r²SCAN run on Ni₃CoCa₂As₄ [C222] finished: density of states within about 0.4 eV of the Fermi level = 0.465 states/eV per atom, spin polarisation near the Fermi level = -8.44 %, largest spin moment on one atom = 1.506 μB
r²SCAN run on CaLaSe2 [P4/mmm] finished: density of states within about 0.4 eV of the Fermi level = 0.350 states/eV per atom
GGA-PBEsol run on NbV2B6 [R-3m] finished: density of states within about 0.4 eV of the Fermi level = 0.439 states/eV per atom, energy of mixing from VB2 and NbB2 in the P6/mmm structure = 31.06 meV/atom
GGA-PBEsol run on InFeHf₂ [P4/mmm], Co-for-Fe substitution (CoFe), x_Co = 25% finished: density of states within about 0.4 eV of the Fermi level = 0.883 states/eV per atom, spin polarisation near the Fermi level = 4.47 %, largest spin moment on one atom = 0.849 μB
rVV10 run on GeTe [C2/m] finished: density of states within about 0.4 eV of the Fermi level = 0.314 states/eV per atom
GGA-PBEsol run on Ga₃AlAuCu₃Zr₄ [R3m] finished: density of states within about 0.4 eV of the Fermi level = 0.213 states/eV per atom, shear modulus (Hill average) = 59.74 GPa, Young's modulus (Hill average) = 154.5 GPa, highest zone-centre vibration of the computed cell = 320.1 cm⁻¹, energy of mixing from Zr4Au4AlGa3 and Zr4Cu4AlGa3 in the P-43m structure = 11.47 meV/atom, Poisson's ratio (Hill average) = 0.293
HSE12 run on Y₅S₇ [C2/m], neutral vacant S site (VS) (site 4 of 4), supercell size: 36 atoms finished: density of states within about 0.4 eV of the Fermi level = 0.125 states/eV per atom
GGA-PBEsol run on NbTiHfSi₆ [Cm], neutral vacant Si site (VSi) (next to 4 Hf, 4 Si and 1 Ti), supercell size: 36 atoms finished: density of states within about 0.4 eV of the Fermi level = 0.611 states/eV per atom
HSE run on SnLa₅Ge₂ [Fmmm] finished: density of states within about 0.4 eV of the Fermi level = 0.921 states/eV per atom
GGA-PBEsol run on Heusler Ni₂MgSb, Ge-for-Sb substitution (GeSb), 1 of 8 replaced finished: density of states within about 0.4 eV of the Fermi level = 0.462 states/eV per atom
r²SCAN run on ScBaSi [P4/nmm], Al-for-Si substitution (AlSi), 1 of 8 replaced finished: density of states within about 0.4 eV of the Fermi level = 0.766 states/eV per atom
r2SCAN+SOC run on InPdU [P6̄2m] finished: density of states within about 0.4 eV of the Fermi level = 1.177 states/eV per atom, largest spin moment on one atom = 2.362 μB, largest orbital moment on one atom, in size = 1.290 μB; vs observed: ordered moment = 1.5 μB (for U)
r2SCAN-L run on Mo5Cr4 [I4/mmm] finished: density of states within about 0.4 eV of the Fermi level = 0.793 states/eV per atom
LDA run on NiRhLa₂B₂N₂ [P4̄m2], neutral vacant Ni site (VNi), supercell size: 32 atoms finished: density of states within about 0.4 eV of the Fermi level = 0.343 states/eV per atom
HISS run on LaFeIn5 [P4/mmm], Pb substituting for In (12-fold site), 1 in 20 (remark: not the ground state; doubtful: the cells may be in different spin or electronic states, so their differences needn't come from the stated change) finished: density of states within about 0.4 eV of the Fermi level = 0.378 states/eV per atom, spin polarisation near the Fermi level = -2.62 %, net spin moment of the cell = 11.32 μB, largest spin moment on one atom = 3.025 μB
HSE run on Mn₃Cr₂V [P4/mmm] (remark: doubtful: a missing or small moment may come from starting with too little spin, or none) finished: density of states within about 0.4 eV of the Fermi level = 0.816 states/eV per atom